Calculated properties

Crystal & Symmetry & System & Theory & Volume per atom [Å³ per atom] & lab value \\
\hline
Cd$_2$CaSb$_2$ & P$\bar{3}$m1, no. 164 & - & vdW-DF-cx & 28 & volume = 28.44 Å³/atom (diffraction) \\
Al$_3$InSb$_4$ & Pmm2, no. 25 & uniaxial [100] strain of +1.6% & PBEsol & 31 & - \\
ScSi$_2$ & Cmcm, no. 63 & - & r2SCAN & 17 & ScSi2 (P6/mmm): volume = 15.02 Å³/atom (diffraction) \\
Ni4Al & I4/m & - & HSE06 & 11 & - \\
Al$_4$CO$_4$ & Cmc2$_1$, no. 36 & - & HSE06 & 12 & volume = 12.46 Å³/atom (diffraction) \\
CoRh2Pd & I-4m2 & - & SevenNet-l3i5 (machine-learned potential) & 14 & - \\
Mg2Hg2Se3Te & P3m1 & +1% biaxial strain in the (0001) plane & SevenNet-l3i5+D3(BJ) (machine-learned potential) & 30 & - \\
Ti$_2$TaN$_3$ & R32, no. 155 & - & optB88-vdW & 10 & - \\
TiSc$_2$Te$_4$ & Cmmm, no. 65 & - & HSE12 & 28 & - \\
AlZn$_2$NO$_2$ & Cmc2$_1$, no. 36 & - & r²SCAN+D3(BJ) & 11 & - \\
WIn$_6$O$_{12}$ & R$\bar{3}$, no. 148 & uniaxial [0001] strain of -2.4% & r2SCAN & 12 & unstrained WIn6O12 (R-3): volume = 12.19 Å³/atom (diffraction) \\
Ga$_2$BN$_2$P & Imm2, no. 44 & - & r2SCAN & 12 & - \\
WAlO4 & C2/m & - & PBEsol & 10 & volume = 9.78 Å³/atom (diffraction) \\
CoPt2 & Immm & - & r²SCAN+rVV10 & 14 & - \\
VCa$_2$AsO$_7$ & Cm, no. 8 & uniaxial [100] strain of -0.5% & PBEsol & 14 & - \\
RuMo$_2$ & P$\bar{3}$m1, no. 164 & - & PET-MAD-S 1.6 (machine-learned potential) & 15 & - \\
Al$_2$Ti & P2/m, no. 10 & - & PET-MAD-S 1.6 (machine-learned potential) & 16 & Al2Ti (Cmmm): volume = 16.09 Å³/atom (diffraction) \\
NaZr2BiTe2 & R-3m & - & HSE06 & 28 & - \\
Al$_2$Cu$_2$Ti & I4/mmm, no. 139 & - & SCAN+rVV10 & 14 & - \\
BeCd$_2$MgSSe$_3$ & Pm, no. 6 & - & PET-OMAD-S (machine-learned potential) & 24 & - \\
Pt$_4$MoHf & Pmmm, no. 47 & - & vdW-DF-cx & 16 & - \\
Al$_4$AgZnAu$_4$Sr$_2$ & C2/m, no. 12 & - & HSE06 & 21 & - \\
GaAlN2 & R-3m & at 12 GPa & SevenNet-l3i5 (machine-learned potential) & 9 & - \\
Mg4RhPd2Au & R-3m & +2% uniaxial strain along [0001] & TM & 16 & - \\